Computed values

Tl2RuCl6 [I4/mmm, #139] / r2SCAN + spin-orbit coupling / magnetocrystalline anisotropy K -4.27 MJ/m³ / magnetocrystalline anisotropy energy -6.0 meV per magnetic atom
Zn3BeO4 [Pmn21], interstitial Be / r2SCAN with HSE06 band edges (remark: further charges may be stable) / (0/+1) donor level above the valence band 3.43 eV
antiperovskite Sr3BiN(110)/tetragonal InGaSb2(100) [zincblende (110)] / r2SCAN+rVV10 with HSE06 band edges (remark: this method missed its lab check) / valence-band edge of Sr3BiN above that of InGaSb2 -0.03 eV
MnAu4Al2 [I4/mmm] / DFT (r2SCAN) / Au NQCC (absolute value) 136 MHz / highest zero-field quadrupole resonance frequency of the Au nuclei 68.7 MHz
tetragonal CdSnP2(101)/tetragonal AgGaSe2(101) / r2SCAN+rVV10 (remark: this method missed its lab check) / valence-band edge of CdSnP2 above that of AgGaSe2 0.07 eV / conduction-band edge of CdSnP2 above that of AgGaSe2 0.08 eV
Mo3Al8 [C2/m, #12], Al 2p3/2 level / hybrid DFT (HSE06) / binding energy relative to the Fermi level 72.33 eV
Ce2O2IBr [P4mm, #99] / hybrid DFT (HSE06) / computed band gap 3.35 eV
La3AuC [P21/m, #11], 197Au Mössbauer spectroscopy / DFT (r2SCAN) / quadrupole splitting ΔEQ of Au -2.52 mm/s / Vzz(Au) -22.7 ×10²¹ V/m² / EFG asymmetry parameter η at the Au site 0.54
Li7NbO6 [R3, #146], vanadium incorporated on the Li sublattice, 9b (0.01, 0.39, 0.46) / r2SCAN with HSE06 band edges (remark: The perfect crystal gains by a distortion that a defect or a carrier set off in another calculation, so it is probably unstable at 0 K, and these numbers are for the undistorted form) / donor ionization energy (0/+1) 1.08 eV / (-1/0) acceptor level below the conduction band 0.34 eV
RhSb3 [Im-3] / revTPSS / volume per atom 24.8 Å3/atom [experiment: volume = 24.59 Å³/atom (diffraction)]
Fe12SiB5 [Immm, #71] / r2SCAN + spin-orbit coupling / magnetocrystalline anisotropy K 0.29 MJ/m³ / magnetocrystalline anisotropy energy 0.026 meV per magnetic atom / anisotropy field Ba 0.40 T / κ (magnetic hardness) 0.33 / upper limit of the energy product 449 kJ/m³
Bi4As2S3 [P-3m1, #164], CB electrons / HSE06 + spin-orbit coupling / Seebeck coefficient S at T = 900 K and doping concentration 1e+18 cm⁻³ 28 uV/K / Seebeck coefficient S at T = 900 K and doping concentration 1e+19 cm⁻³ 9 uV/K
InMo4S8 [F-43m] / DFT (r2SCAN) / distance to the convex hull 15 meV atom⁻¹
monoclinic ZnSiO3(100)/hexagonal GaN(10-10) interface / r2SCAN+rVV10 / interface dipole barrier -0.55 eV
IrAl2 [Cmcm, #63] / DFT (r2SCAN) / lowest plasmon excitation energy 19.31 eV / spectral width of the hyperbolic regime 0.76 eV
ZnO [P63mc] / DFT (r2SCAN) / average Zn vibrational frequency ωav 184 cm⁻¹
Ba2BiInSe5 [Cmc21, #36] / r2SCAN + spin-orbit coupling / a-axis electrical conductivity per relaxation time σ/τ of the undoped material at 600 K 2.7e-05 ×10¹⁸ per Ω m s / σbb/τ at zero doping and T = 600 K 2.4e-06 ×10¹⁸ per Ω m s / undoped electrical conductivity over relaxation time along the c axis at 600 K 1.1e-05 ×10¹⁸ per Ω m s
ordered Mg0.5Zn0.5Te [Pmn21, #31] / r2SCAN+rVV10 / u_rms(Mg) along a at 298 K 0.138 angstrom / b-axis RMS displacement of Mg at 298 K 0.133 angstrom / root-mean-square displacement of magnesium along the c axis at 298 K 0.139 angstrom / u_rms(Zn) along a at 298 K 0.132 angstrom / b-axis RMS displacement of Zn at 298 K 0.132 angstrom / root-mean-square displacement of zinc along the c axis at 298 K 0.134 angstrom
Ba8Ag2AuN [P2/m, #10] / DFT (r2SCAN) / Vzz(N) -0.76 ×10²¹ V/m² / EFG asymmetry parameter η at the N site 0.29 / N NQCC (absolute value) 0.376 MHz / highest zero-field quadrupole resonance frequency of the N nuclei 0.309 MHz
HfO2(010) [Pbca]/cubic Sc4C3(100) interface / r2SCAN+rVV10 / interface dipole barrier 0.33 eV
gamma-Ge3N4 [Fd-3m, #227], CB electrons / HSE06 + spin-orbit coupling / Seebeck coefficient S at T = 600 K and doping concentration 1e+18 cm⁻³ -555 uV/K / Seebeck coefficient S at T = 600 K and doping concentration 1e+19 cm⁻³ -359 uV/K / Seebeck coefficient S at T = 600 K and doping concentration 1e+20 cm⁻³ -176 uV/K / Seebeck coefficient S at T = 600 K and doping concentration 1e+21 cm⁻³ -55 uV/K
SrIrAuGa2 [P4/nmm, #129] / DFT (r2SCAN) / Ir NQCC (absolute value) 137 MHz / highest zero-field quadrupole resonance frequency of the Ir nuclei 68.4 MHz / Vzz(Au) 15.7 ×10²¹ V/m² / EFG asymmetry parameter η at the Au site 0.00 / Au NQCC (absolute value) 208 MHz / highest zero-field quadrupole resonance frequency of the Au nuclei 104 MHz
Sc2Rh5GaB2 [P4/mbm, #127], p-type transport / r2SCAN + spin-orbit coupling (remark: The undoped crystal's own electrons and holes change the coefficient by 10 μV/K or more up to 10²¹ per cm³ at 300 K, up to 10²¹ at 600 K and up to 10²¹ at 900 K, and the second set's often at heavier doping and lower temperature too. Those values hang on the overlap, and on giving electrons and holes the same relaxation time. r2SCAN can close a real gap) / Seebeck coefficient S at T = 900 K and doping concentration 1e+21 cm⁻³ 39 uV/K
La5Ni2Au2 [Cmce, #64], 197Au Mössbauer spectroscopy / DFT (r2SCAN) / quadrupole splitting ΔEQ of Au -1.60 mm/s / Vzz(Au) -13.7 ×10²¹ V/m² / EFG asymmetry parameter η at the Au site 0.80